Relaxed structures from a DFT study of Sr on As's site in As2Se3 (C2/m)

They can include metastable forms and reference structures, such as a clean host or a free molecule. Learned potentials proposed many of the starting structures, and made any amorphous part.

A periodic cell (19 As, 30 Se and 1 Sr atoms, net moment 1 μB), relaxed in DD-RSH-CAM:
50
Lattice="-0.8078 0 9.4708 6.8407 -9.333 0.0162 6.8407 9.333 0.0162" pbc="T T T"
Se 5.085 -5.551 0.291
Se 4.987 -1.854 0.334
Se 11.971 -0.003 0.317
Se 4.984 1.858 0.333
Se 5.081 5.545 0.294
As 9.575 -3.796 1.276
As 9.581 3.81 1.277
As 9.697 0.003 1.363
As 2.618 -1.78 1.477
As 2.62 1.792 1.471
Se 7.005 -7.233 2.556
Se 7.131 -3.598 2.615
Se 7.138 3.602 2.615
Se 6.991 7.24 2.561
Se 7.187 0.004 2.659
Se 3.423 0.013 3.047
Se 3.364 -3.702 3.227
Se 3.365 3.718 3.217
Se 10.352 -1.878 3.289
Se 10.353 1.874 3.295
As 7.906 -5.528 3.968
As 7.9 5.536 3.97
As 8.079 -1.834 4.055
As 8.083 1.837 4.059
Sr 0.879 0.001 4.675
As 11.393 0.004 5.29
As 4.848 -5.57 5.373
As 4.838 -1.85 5.437
As 4.838 1.856 5.436
As 4.85 5.574 5.379
Se 9.493 -3.726 6.327
Se 2.605 -1.925 6.324
Se 2.606 1.931 6.316
Se 9.495 3.719 6.326
Se 9.325 -0.005 6.407
Se 5.802 -7.484 6.613
Se 5.802 7.484 6.619
Se 5.822 -3.682 6.74
Se 5.789 0.001 6.791
Se 5.811 3.683 6.753
As 3.373 -3.724 8.212
As 10.254 -1.886 8.204
As 10.251 1.899 8.196
As 3.366 3.729 8.209
As 3.335 -0.001 8.31
Se 7.911 -5.498 9.158
Se 7.983 -1.826 9.224
Se 7.991 1.844 9.228
Se 7.918 5.504 9.157
Se 0.993 0.01 9.251

A periodic cell (20 As and 30 Se atoms), relaxed in HSE06:
50
Lattice="-0.8078 0 9.4708 6.8407 -9.333 0.0162 6.8407 9.333 0.0162" pbc="T T T"
Se 11.921 0.084 0.247
Se 4.986 -5.572 0.306
Se 5.039 5.58 0.262
Se 4.931 -1.886 0.371
Se 4.981 1.834 0.376
As 9.584 -3.764 1.193
As 9.632 0.131 1.247
As 9.489 3.69 1.247
As 2.676 -1.945 1.394
As 2.683 1.818 1.353
Se 7.047 -7.443 2.745
Se 7.144 -3.642 2.798
Se 7.147 -0.045 2.836
Se 7.07 3.709 2.785
Se 7.009 7.458 2.793
Se 3.387 -3.694 3.189
Se 3.368 -0.013 3.204
Se 10.307 1.88 3.212
Se 3.423 3.704 3.241
Se 10.402 -1.903 3.436
As 8.036 -5.582 4.079
As 1.139 0.013 4.074
As 8.097 1.861 4.109
As 8.02 5.579 4.112
As 8.09 -1.846 4.22
As 11.441 -0.331 5.095
As 4.766 5.449 5.375
As 4.937 -5.544 5.511
As 4.799 -1.837 5.48
As 4.796 1.82 5.458
Se 9.507 3.803 6.238
Se 2.55 -1.832 6.341
Se 9.412 -0.036 6.298
Se 2.578 1.849 6.339
Se 9.413 -3.782 6.372
Se 5.745 7.359 6.556
Se 5.771 -0.01 6.81
Se 5.762 3.642 6.817
Se 5.77 -7.334 6.9
Se 5.764 -3.622 6.865
As 10.17 -1.911 8.052
As 10.44 1.906 8.13
As 3.284 -3.716 8.17
As 3.249 -0.021 8.22
As 3.398 3.658 8.219
Se 7.938 -1.867 9.127
Se 0.987 0.043 9.194
Se 7.825 5.556 9.196
Se 7.883 -5.558 9.255
Se 7.838 1.825 9.27

A periodic cell (19 As, 30 Se and 1 Sr atoms, charge +1), relaxed in HSE06 with forces of up to 0.10 eV/Å left:
50
Lattice="-0.8078 0 9.4708 6.8407 -9.333 0.0162 6.8407 9.333 0.0162" pbc="T T T"
Se 11.877 0.144 0.15
Se 5.09 1.76 0.234
Se 5.157 5.604 0.204
Se 4.824 -5.372 0.264
Se 4.85 -1.801 0.519
As 9.61 0.157 1.053
As 9.665 -3.806 1.17
As 9.381 3.716 1.222
As 2.326 1.972 1.301
As 2.345 -1.961 1.423
Se 6.996 -7.1 2.513
Se 7.19 -3.518 2.641
Se 7.082 0.048 2.744
Se 6.868 3.594 2.659
Se 6.855 7.307 2.696
Se 10.217 2.047 2.918
Se 3.128 -3.837 2.979
Se 3.409 3.735 3.31
Se 10.338 -1.834 3.374
Se 3.424 -0.334 3.838
As 7.986 -5.416 3.994
As 8.024 1.918 4.004
As 7.732 5.491 3.975
As 8.014 -1.758 4.096
Sr 0.587 0.257 4.834
As 11.253 -0.38 5.08
As 4.622 1.476 5.173
As 4.798 5.382 5.304
As 5.312 -2.021 5.478
As 5.021 -5.487 5.564
Se 2.852 -1.844 5.593
Se 9.561 3.852 6.169
Se 9.475 -3.774 6.317
Se 9.298 0.037 6.302
Se 2.622 1.914 6.376
Se 5.736 7.448 6.459
Se 5.796 -0.047 6.72
Se 5.775 3.689 6.752
Se 5.82 -7.283 6.914
Se 5.899 -3.721 7.057
As 10.223 1.876 7.9
As 10.237 -2.032 8.097
As 3.669 3.618 8.076
As 3.277 -3.524 8.354
As 3.241 0.029 8.414
Se 7.821 1.736 8.972
Se 7.985 -2.011 9.094
Se 7.738 5.893 9.098
Se 0.842 0.204 9.201
Se 7.886 -5.551 9.258

A periodic cell (19 As, 30 Se and 1 Sr atoms, charge +1), relaxed in DD-RSH-CAM:
50
Lattice="-0.8078 0 9.4708 6.8407 -9.333 0.0162 6.8407 9.333 0.0162" pbc="T T T"
Se 11.879 0.155 0.145
Se 5.167 5.608 0.202
Se 4.813 -5.384 0.267
Se 5.085 1.759 0.251
Se 4.857 -1.801 0.519
As 9.598 0.145 1.069
As 9.666 -3.803 1.186
As 9.346 3.727 1.221
As 2.334 1.957 1.299
As 2.329 -1.948 1.422
Se 6.993 -7.107 2.524
Se 7.196 -3.531 2.639
Se 7.087 0.044 2.737
Se 6.855 3.595 2.66
Se 6.84 7.329 2.682
Se 10.223 2.056 2.927
Se 3.128 -3.829 2.985
Se 3.418 3.723 3.303
Se 10.352 -1.831 3.356
Se 3.43 -0.354 3.838
As 7.988 -5.423 4.007
As 8.032 1.921 4.01
As 7.729 5.502 3.967
As 8.025 -1.761 4.092
Sr 0.6 0.247 4.832
As 11.263 -0.355 5.077
As 4.628 1.494 5.179
As 4.798 5.381 5.286
As 5.324 -2.021 5.477
As 5.031 -5.494 5.552
Se 2.85 -1.863 5.609
Se 9.565 3.862 6.144
Se 9.474 -3.778 6.314
Se 9.291 0.034 6.29
Se 2.619 1.919 6.38
Se 5.734 7.453 6.465
Se 5.793 -0.046 6.733
Se 5.777 3.682 6.737
Se 5.814 -7.295 6.919
Se 5.908 -3.726 7.063
As 10.217 1.884 7.924
As 10.241 -2.022 8.087
As 3.665 3.625 8.091
As 3.277 -3.525 8.351
As 3.251 0.025 8.404
Se 7.804 1.736 8.982
Se 7.982 -2.002 9.103
Se 7.731 5.893 9.082
Se 0.827 0.191 9.191
Se 7.899 -5.556 9.255
